DFT results

Compound	Space group	Theory	Result	experimental value
Cu7Zn2Al2	Imm2	r2SCAN meta-GGA	formation energy per atom -0.10 eV per atom	-
Sc4CCl5	C2/m, no. 12	r2SCAN meta-GGA	average QTAIM atomic volume of Sc 10.8 Å3; average QTAIM atomic volume of C 18.8 Å3; average QTAIM atomic volume of Cl 27.1 Å3	-
BiMnVO5	P-1	r2SCAN+U	antiferromagnetic ordering temperature 34 K; mean-field estimate of the ordering temperature 67 K; Weiss constant θ -18 K; total magnon bandwidth W_mag 9.4 meV; maximum spin-wave velocity 2.6 km/s; slowest spin-wave velocity v_sw 0.45 km/s	Néel temperature 11.5 K (roughly, by magnetic susceptibility and heat capacity)
KCeTe2	R-3m, no. 166	r2SCAN+rVV10	bulk modulus divided by modulus of rigidity 1.66; P-wave velocity V_P 3.30 km/s; speed of sound (transverse waves) 1.90 km/s; mean sound velocity v_m 2.11 km/s; Debye characteristic temperature 188 K; minimal lattice thermal conductivity (k_min) 0.35 W m⁻¹ K⁻¹	-